First-principles data

Ti3FeSi4 (R3) / PET-OMat-S (machine-learned potential) (remark: without LO-TO splitting) / top zone-centre optical mode: 449 cm⁻¹
BaSnHf2O6 (Pmm2, No. 25), +1.6% biaxial strain in the (001) plane, other dimensions held / DFT (PBEsol) / effective mass of electrons: 0.95 mₑ
Sr2GaSbO6 (P4/mmm, No. 123) / hybrid DFT (HSE06) / calculated Eg^dir: 2.518 eV
Al3As2Sb (Imm2, No. 44), +0.8% uniaxial strain along [100] / DFT (PBEsol) (remark: doubtful) / static dielectric constant ε0: 12.5
TaMo2B6 (P6/mmm, No. 191) / DFT-LDA (remark: doubtful: it includes the strain energy of another functional's geometry) / formation energy per atom: -0.46 eV atom⁻¹
Eu2STe (P4/mmm, No. 123), -1% uniaxial strain along [001] / MACE-MPA-0 (machine-learned potential) / ΔE vs. the undeformed cell: 0.988 meV/atom / stress along the uniaxial loading direction (positive for tension): -1.059 GPa
Pb2HfZrO6 (I4mm, No. 107), at 5 GPa / optB88-vdW / mh* (harmonic average over directions): 0.533 mₑ
HfTiTa2N4 (P2/m, No. 10) / optB88-vdW / density of states N(E) averaged over approximately EF ± 0.2 eV: 0.404 states/eV per atom
SnSeS (P1, No. 1), -0.5% biaxial strain in the (001) plane / r2SCAN+D3(BJ) / mh* (harmonic average over directions): 0.656 mₑ
zinc-blende SiGe (F-43m), +2.25% shear strain between [110] and [001] / DFT (PBEsol) (remark: without LO-TO splitting) / top zone-centre optical mode: 410 cm⁻¹ [lab value: Si0.5Ge0.5 (diamond-type random alloy, Fd-3m): highest zone-centre phonon 490 cm⁻¹ (film, 300 K, Raman scattering)]
LaScSi2O7 (C2, No. 5), +2.4% biaxial strain in the (010) plane, other dimensions held / DFT (PBEsol) / mh* (harmonic average over directions): 2.411 mₑ
Cd5HgS2Se4 (P3m1, No. 156) / HSE06@PBE / calculated VBM–CBM gap: 1.04 eV
CuAlO2 (P3m1, No. 156) / DFT (PBEsol) (remark: doubtful) / density of states N(E) averaged over approximately EF ± 0.2 eV: 0.238 states/eV per atom
PbZnTe2 (P3m1, No. 156) / DFT (r2SCAN) / mh* (harmonic average over directions): 0.493 mₑ
Pt5S4 (P2_1/c, No. 14) / DFT (PBEsol) / formation energy per atom: -0.38 eV atom⁻¹
AuAg2Bi2 (Cmce, No. 64) / MS2 / V/N: 22.6 Å3/atom
rock-salt InN (Fm-3m, No. 225) / GFN1-xTB (tight binding) / vL (polycrystal): 5.432 km/s / isotropic aggregate VS: 3.105 km/s / θD from elastic constants: 422.7 K [lab value: InN (P63mc): Debye temperature 674 K (300 K)]
Mo2S3Se, two-dimensional crystal, -2.4% biaxial strain in its plane / DFT (r2SCAN) (remark: doubtful) / electron affinity (EA): 4.19 eV
VMo2N3 (P-6m2), +0.8% biaxial strain in the (11-20) plane / DFT-LDA / density of states N(E) averaged over approximately EF ± 0.4 eV: 0.494 states/eV per atom
WSiC2 (P6_3mc, No. 186) / DFT (PBEsol) / V/N: 11.5 Å3/atom
simple cubic Bi (Pm-3m) / DFT (PBEsol) (remark: doubtful) / Fermi velocity averaged over the Fermi surface: 16.49 10⁵ m/s
ZrWC2 (Pmm2), -1% uniaxial strain along [001] / MACE-MPA-0 (machine-learned potential) / V/N: 11.6 Å3/atom
pyrite-type RhTe2 / AM05 / density of states N(E) averaged over approximately EF ± 0.4 eV: 0.642 states/eV per atom
TiO2 (P6222) / DFT (PBEsol) / calculated Eg^dir: 3.515 eV [lab value: TiO2 (anatase, I41/amd): smallest direct gap 3.98 eV (experiment quoted from earlier work)]
BiNb2PS4 (P-3m1) / WC (remark: doubtful: it includes the strain energy of another functional's geometry) / formation energy per atom: -0.82 eV atom⁻¹
RuW2NbO8 (Cmmm, No. 65) / DFT (PBEsol) / largest Ru–ligand distance in the first coordination shell: 2.046 angstrom
Sn3S5Se (P3m1), +3% uniaxial strain along [0001] / optB88-vdW / mh* (harmonic average over directions): 0.516 mₑ
Li4Fe3NiO8 (R-3m, No. 166), -3.6% biaxial strain in the (0001) plane / DFT (PBEsol) (remark: doubtful) / maximum local spin moment: 1.133 μ_B / ΔE vs. the undeformed cell: 23.87 meV/atom
CoCu2Al (R3m) / PET-OMat-S (machine-learned potential) / B0: 135 GPa
RuMnAl2 (P4/mmm, No. 123) / SevenNet-0 (machine-learned potential) / lowest zone-centre optic mode frequency (negative when imaginary): 108.0 cm⁻¹
TaW3Mo3 (Cm, No. 8), +1% biaxial strain in the (001) plane, other dimensions held / DFT-LDA / density of states N(E) averaged over approximately EF ± 0.2 eV: 0.461 states/eV per atom
dwornikite (H2NiSO5), +2% uniaxial strain along [001] / DFT (PBE) (remark: doubtful) / mh* (harmonic average over directions): 4.828 mₑ